K2RbAg3O6 [P2/m] by DFT (r2SCAN) → calculated density 4.966 g cm⁻³, mean nearest-neighbour distance 2.215 angstrom, unit-cell parameter a 4.740 angstrom, unit-cell edge length b 5.925 angstrom, lattice constant c 7.018 angstrom, angle β between the conventional lattice vectors a and c 98.33 °
HfPtSe3Te [P1] by r2SCAN+D3(BJ) → calculated density 8.083 g cm⁻³, mean nearest-neighbour distance 2.573 angstrom, average distance d_avg from Hf to the 8 nearest atoms 2.862 angstrom
Co3PdFe [Cmcm] by DFT (PBEsol) → calculated density 9.730 g cm⁻³, mean nearest-neighbour distance 2.455 angstrom, unit-cell parameter a 2.567 angstrom, unit-cell edge length b 22.09 angstrom, lattice constant c 4.083 angstrom, average distance d_avg from Fe to the 10 nearest atoms 2.525 angstrom
Sc8Sn3Bi [I4mm] by DFT (r2SCAN) → calculated density 5.324 g cm⁻³, mean nearest-neighbour distance 3.000 angstrom, unit-cell parameter a 6.052 angstrom, lattice constant c 15.75 angstrom, average distance d_avg from Sn to the 9 nearest atoms 3.054 angstrom, average distance d_avg from Bi to the 9 nearest atoms 3.082 angstrom
Pd4PtAg3 [Pm] by DFT (r2SCAN) → calculated density 12.46 g cm⁻³, mean nearest-neighbour distance 2.757 angstrom, unit-cell parameter a 5.606 angstrom, unit-cell edge length b 2.788 angstrom, lattice constant c 8.491 angstrom, angle β between the conventional lattice vectors a and c 108.6 °
HgAlGaTe2Se2 [P1] by DFT (r2SCAN) → calculated density 5.696 g cm⁻³, mean nearest-neighbour distance 2.520 angstrom, unit-cell parameter a 5.981 angstrom, unit-cell edge length b 6.061 angstrom, lattice constant c 7.029 angstrom, average distance d_avg from Ga to the 4 nearest atoms 2.537 angstrom
SrLaCuS3 [Cmcm] by DFT (r2SCAN) → calculated density 4.492 g cm⁻³, mean nearest-neighbour distance 2.551 angstrom, unit-cell parameter a 4.055 angstrom, unit-cell edge length b 12.97 angstrom, lattice constant c 10.86 angstrom, average distance d_avg from Sr to the 6 nearest atoms 3.061 angstrom
Al3GaGe4O14 [P1] by DFT (r2SCAN) → calculated density 4.316 g cm⁻³, mean nearest-neighbour distance 1.746 angstrom, unit-cell parameter a 5.284 angstrom, unit-cell edge length b 5.325 angstrom, lattice constant c 9.763 angstrom, average distance d_avg from Al to the 5 nearest atoms 1.845 angstrom
Na3LiB4C4 [P-6m2] by DFT (r2SCAN) → calculated density 2.541 g cm⁻³, mean nearest-neighbour distance 1.934 angstrom, unit-cell parameter a 5.585 angstrom, lattice constant c 4.045 angstrom, average distance d_avg from Na to the 18 nearest atoms 2.656 angstrom, average distance d_avg from Li to the 18 nearest atoms 2.653 angstrom
Ir4P5N3 [P1] by hybrid DFT (HSE06) → calculated density 10.49 g cm⁻³, mean nearest-neighbour distance 1.932 angstrom, unit-cell parameter a 5.357 angstrom, unit-cell edge length b 5.492 angstrom, lattice constant c 5.517 angstrom, average distance from N to the nearest atom 1.696 angstrom
Nb8Ru [I4/mmm] by DFT (r2SCAN) → calculated density 8.967 g cm⁻³, mean nearest-neighbour distance 2.795 angstrom, unit-cell parameter a 9.783 angstrom, lattice constant c 3.267 angstrom, average distance d_avg from Nb to the 8 nearest atoms 2.832 angstrom
W2S2TeSe [Imm2] by r2SCAN+D3(BJ) → calculated density 8.641 g cm⁻³, mean nearest-neighbour distance 2.501 angstrom, unit-cell parameter a 3.282 angstrom, unit-cell edge length b 26.36 angstrom, lattice constant c 5.672 angstrom, average distance d_avg from Se to the 3 nearest atoms 2.514 angstrom
Eu2IrPt3 [R-3m] by DFT (PBEsol) → calculated density 16.19 g cm⁻³, mean nearest-neighbour distance 2.847 angstrom, unit-cell parameter a 5.386 angstrom, lattice constant c 13.25 angstrom, average distance d_avg from Pt to the 6 nearest atoms 2.695 angstrom, average distance d_avg from Ir to the 6 nearest atoms 2.700 angstrom
CuAgGeS3 [P1] by DFT (r2SCAN) → calculated density 4.672 g cm⁻³, mean nearest-neighbour distance 2.279 angstrom, average distance d_avg from Cu to the 4 nearest atoms 2.279 angstrom, average distance d_avg from Ag to the 4 nearest atoms 2.542 angstrom
TaIr [Pmma] by DFT (r2SCAN) → calculated density 19.46 g cm⁻³, mean nearest-neighbour distance 2.769 angstrom, unit-cell parameter a 13.81 angstrom, unit-cell edge length b 2.866 angstrom, lattice constant c 4.829 angstrom, average distance d_avg from Ta to the 12 nearest atoms 2.828 angstrom [lab value: a = 13.661, b = 2.83, c = 4.803 Å (diffraction, on the paper's own axes)]
La2Ir2ZnPd [C2/m] by DFT (r2SCAN) → calculated density 11.98 g cm⁻³, mean nearest-neighbour distance 2.735 angstrom, average distance d_avg from Pd to the 6 nearest atoms 2.763 angstrom, average distance d_avg from Zn to the 6 nearest atoms 2.627 angstrom
Zn2SnS4 [P-42m] by hybrid DFT (HSE06) → calculated density 3.975 g cm⁻³, mean nearest-neighbour distance 2.365 angstrom, unit-cell parameter a 5.452 angstrom, lattice constant c 5.308 angstrom, average distance d_avg from S to the 3 nearest atoms 2.374 angstrom
SnGe2Si4C3 [Cm] by DFT (r2SCAN) → calculated density 4.670 g cm⁻³, mean nearest-neighbour distance 2.045 angstrom, unit-cell parameter a 19.63 angstrom, unit-cell edge length b 3.202 angstrom, lattice constant c 4.792 angstrom, angle β between the conventional lattice vectors a and c 103.3 °
La5PbSiO12 [C2] by DFT (PBEsol) → calculated density 6.486 g cm⁻³, mean nearest-neighbour distance 2.126 angstrom, unit-cell parameter a 12.85 angstrom, unit-cell edge length b 6.112 angstrom, lattice constant c 7.657 angstrom, angle β between the conventional lattice vectors a and c 107.2 °
Cd3Zn2TeSe4 [Cm] by hybrid DFT (HSE06) → calculated density 5.488 g cm⁻³, mean nearest-neighbour distance 2.570 angstrom, unit-cell parameter a 14.11 angstrom, unit-cell edge length b 4.262 angstrom, lattice constant c 10.50 angstrom, angle β between the conventional lattice vectors a and c 119.2 °
Lu2Cu2SrPbSe6 [Amm2] by DFT (PBEsol) → calculated density 7.592 g cm⁻³, mean nearest-neighbour distance 2.597 angstrom, unit-cell parameter a 10.28 angstrom, unit-cell edge length b 3.977 angstrom, lattice constant c 13.33 angstrom, average distance d_avg from Pb to the 6 nearest atoms 3.100 angstrom
Zn2SnSeS3 [Cm] by hybrid DFT (HSE06) → calculated density 4.311 g cm⁻³, mean nearest-neighbour distance 2.382 angstrom, unit-cell parameter a 7.754 angstrom, unit-cell edge length b 7.858 angstrom, lattice constant c 5.370 angstrom, angle β between the conventional lattice vectors a and c 91.08 °
MgBeSi2As3P [P1] by DFT (r2SCAN) → calculated density 3.493 g cm⁻³, mean nearest-neighbour distance 2.303 angstrom, unit-cell parameter a 5.510 angstrom, unit-cell edge length b 5.538 angstrom, lattice constant c 6.627 angstrom, average distance d_avg from As to the 4 nearest atoms 2.396 angstrom
SnGe3CSi7 [Cm] by DFT (PBEsol) → calculated density 3.836 g cm⁻³, mean nearest-neighbour distance 2.239 angstrom, unit-cell parameter a 14.18 angstrom, unit-cell edge length b 3.787 angstrom, lattice constant c 9.173 angstrom, angle β between the conventional lattice vectors a and c 106.5 °